Computed values

[OFR2] intermetallic La2Pt3ZnSn4 [P-4m2, #115]: D(E) averaged from about 0.2 eV below to about 0.2 eV above EF = 0.403 states/eV per atom
[r2SCAN+rVV10] Ni2Se3 [R-3]: volume per atom = 17.1 Å3/atom
[DFT (PBEsol)] LaCuO3 [Ama2]: formation energy from the elements = -2.11 eV atom⁻¹
[DFT (PBEsol)] copper germanium selenide [Cc, #9], uniaxial ε_[100] = +1%, ε⊥ = 0: elastic strain energy = 0.707 meV/atom, σ_uniaxial (tensile > 0) = 1.151 GPa
[r2SCAN meta-GGA] PbAg2C2O6 [P-3, #147] (remark: doubtful: it includes the strain energy of another functional's geometry): formation energy from the elements = -1.09 eV atom⁻¹
[PET-OMAD-S (machine-learned potential)] Ba5Ga5Ge (barium gallium germanide) [P-6m2, #187]: volume per atom = 28.8 Å3/atom
[r2SCAN meta-GGA] intermetallic CuCo5 [Cmmm, #65]: formation energy from the elements = 0.04 eV atom⁻¹
[r2SCAN meta-GGA] SrCaZr3O8 [Cm]: conduction-band effective mass = 1.18 m_e
[DFT (PBEsol)] ZnSnP14 (zinc tin phosphide) [Pnma, #62], +1.5% [010] uniaxial strain: calculated energy band gap = 0.61 eV; vs observed: unstrained ZnSnP14 (Pnma): band gap = 1.6 eV
[PET-OMAD-S (machine-learned potential)] intermetallic Cu3Bi [P63/mmc, #194]: C11 = 88.84 GPa, C12 = 95.72 GPa, C13 = 82.49 GPa, C33 = 155.2 GPa, C44 = 30.82 GPa
[r2SCAN+rVV10] HfMo2Se2Te4 [P3m1, #156]: volume per atom = 26.2 Å3/atom
[DFT (PBEsol)] ErCuGe (erbium copper germanide) [P63/mmc, #194]: magnetization M = 0.89 μB/atom